Task: estimate the SevenNet-l3i5 (machine-learned potential) result for Co$_{4}$Al$_{4}$Si$_{3}$Ge (I4mm).
Answer: V/N 13.6 Å3/atom

Task: estimate the G0W0+BSE result for YBiO$_{2}$I$_{2}$ (P4mm).
Answer: refractive index at 589 nm including excitonic effects 2.528

Task: estimate the HSE06 hybrid DFT result for CdSiF$_{6}$ (R$\bar{3}$) (-2% biaxial strain in the (10-10) plane) (remark: without LO-TO splitting).
Answer: top zone-centre optical mode 715 cm-1

Q: What does DFT (PBEsol) give for AgAlSe$_{2}$ (silver aluminum diselenide) (P$\bar{4}$m2)?
A: The V/N is 24.1 Å3/atom.
Experimentally, AgAlSe2 (I-42d) has a volume of 23.83 Å³/atom (diffraction).

Q: What does r2SCAN+D3(BJ)-ATM give for YAgSSe (Cmm2) (+2.25% uniaxial strain along [010])?
A: The E$_{strain}$ is 3.220 meV atom⁻¹ and the uniaxial tensile stress (negative in compression) is 1.988 GPa.

Q: What does SevenNet-0 (machine-learned potential) give for MgZrPdAg (F$\bar{4}$3m) (remark: without LO-TO splitting)?
A: The top zone-centre optical mode is 232 cm-1.

Task: estimate the DFT (PBEsol) result for MgPtP (P$\bar{6}$m2).
Answer: V/N 16.7 Å3/atom

Q: What does DFT (PBEsol) give for LiCaP (P4/nmm)?
A: The elastic tensor component C$_{33}$ is 70.02 GPa, the elastic tensor component C$_{44}$ is 45.33 GPa, the Poisson's ratio (Hill) is 0.195, the longitudinal wave speed c$_{L}$ in a polycrystal is 6.798 km/s, the shear sound speed (polycrystalline) is 4.182 km/s and the Debye temperature Θ$_{D}$ from the average sound velocity is 517.2 K.

Q: What does WC give for HfPdNi$_{2}$Ge$_{2}$ (P4mm) (+3% biaxial strain in the (001) plane, other dimensions held)?
A: The density of states within about 0.2 eV of the Fermi energy is 1.023 states/eV per atom.

Q: What does HSE06 hybrid DFT give for Cu$_{2}$ZnSnS$_{4}$ (copper zinc tin sulfide) (I$\bar{4}$)?
A: The calculated band gap is 1.31 eV.

Q: What does PET-OMat-S (machine-learned potential) give for LiSr2LaSe4 (P2/m)?
A: The lowest zone-center optical phonon frequency (negative if imaginary) is -60.90 cm-1.

Q: What does LAK give for Pb$_{2}$Cd$_{2}$S$_{3}$Se (R$\bar{3}$m) (+3.6% shear strain between [1-100] and [0001])?
A: The calculated minimum direct energy gap is 1.641 eV.

Task: estimate the DFT (PBEsol) result for Sc$_{4}$CB (P2/m) (remark: without LO-TO splitting).
Answer: top zone-centre optical mode 584 cm-1

Task: estimate the HSE06 hybrid DFT result for AuCoP (F$\bar{4}$3m).
Answer: formation energy per atom -0.02 eV atom⁻¹

Task: estimate the HSE06 hybrid DFT result for MgCd2Zn4O7 (Cm) (+1% biaxial strain in the (001) plane) (remark: without LO-TO splitting).
Answer: top zone-centre optical mode 570 cm-1

Task: estimate the WC result for YVO$_{4}$ (yttrium vanadate) (Cmcm).
Answer: calculated band gap 3.33 eV
As measured, YVO4 (zircon, I41/amd) has a band gap of 3.8 eV (single crystal, optical absorption and reflectance).

Task: estimate the GAM result for CSn$_{3}$ (P3m1).
Answer: formation energy per atom 0.59 eV atom⁻¹

Q: What does DFT (PBEsol) give for BeCd$_{2}$Hg$_{2}$Se$_{5}$ (I$\bar{4}$m2)?
A: The K$_{0}$ is 56 GPa.

Task: estimate the mBJ result for dehydroxylated pyrophyllite (Al$_{2}$Si$_{4}$O$_{11}$) (P$\bar{1}$) (+1.5% uniaxial strain along [010], other dimensions held).
Answer: calculated band gap 6.79 eV

Q: What does DFT (PBEsol) give for HfFe$_{2}$Pd$_{9}$ (P$\bar{3}$m1) (remark: not the ground state)?
A: The mixing energy relative to FePd$_{3}$ and HfPd$_{3}$ in the Pm$\bar{3}$m structure is 16.30 meV atom⁻¹, the Poisson's ratio (Hill) is 0.326, the longitudinal wave speed c$_{L}$ in a polycrystal is 5.049 km/s, the shear sound speed (polycrystalline) is 2.563 km/s and the Debye temperature Θ$_{D}$ from the average sound velocity is 350.2 K.

Q: What does SG4 give for In$_{4}$N$_{2}$PAs (Pm)?
A: The V/N is 20.6 Å3/atom.

Task: estimate the HLE16 result for Ag$_{4}$ICl$_{3}$ (Pm$\bar{3}$m).
Answer: average electron effective mass 0.34 m_e

Q: What does DSH give for ScAl$_{2}$N$_{3}$ (P$\bar{6}$m2) (+1.5% uniaxial strain along [1-100])?
A: The calculated band gap is 4.01 eV.

Q: What does r2SCAN+SOC give for Zr$_{2}$Cu$_{4}$Si$_{3}$Ge (Amm2) (remark: doubtful)?
A: The density of states within about 0.4 eV of the Fermi energy is 0.251 states/eV per atom.

Q: What does r2SCAN+rVV10 give for TiSnPtSe$_{6}$ (P312) (remark: without LO-TO splitting)?
A: The top zone-centre optical mode is 239 cm-1.

Task: estimate the PET-OMat-S (machine-learned potential) result for TiMoSi (P$\bar{6}$2m).
Answer: formation energy per atom -0.60 eV atom⁻¹

Task: estimate the DFT (PBEsol) result for Rb2AgRhF6 (Fm-3m).
Answer: birefringence (n$_{e}$ − n$_{o}$) 0.000

Q: What does r2SCAN meta-GGA give for AuMn$_{2}$Zn (I$\bar{4}$m2) (remark: not the ground state)?
A: The formation energy per atom is -0.14 eV atom⁻¹.

Q: What does DFT (PBEsol) give for Zn$_{2}$Cd$_{5}$Te$_{7}$ (Imm2)?
A: The harmonic mean of the directional hole effective masses is 0.162 m_e, the modulus of rigidity (Hill average) is 16.32 GPa, the VRH Young's modulus is 43.52 GPa, the highest phonon frequency at q = 0 for the cell used in the calculation is 182.9 cm-1, the Poisson's ratio (Hill) is 0.333 and the longitudinal wave speed c$_{L}$ in a polycrystal is 3.344 km/s.

Q: What does SCAN+rVV10 give for Mg$_{4}$ZnTe$_{5}$ (I$\bar{4}$m2)?
A: The average electron effective mass is 0.20 m_e.

Q: What does r2SCAN meta-GGA give for Mg$_{3}$Y$_{6}$Cu$_{2}$Ni (Cmmm) (-1% biaxial strain in the (010) plane)?
A: The lowest zone-center optical phonon frequency (negative if imaginary) is 67.49 cm-1.

Q: What does PET-OMat-S (machine-learned potential) give for NiRh$_{3}$Al$_{8}$ (Pm$\bar{3}$m)?
A: The longitudinal wave speed c$_{L}$ in a polycrystal is 5.622 km/s, the shear sound speed (polycrystalline) is 2.264 km/s and the Debye temperature Θ$_{D}$ from the average sound velocity is 300.0 K.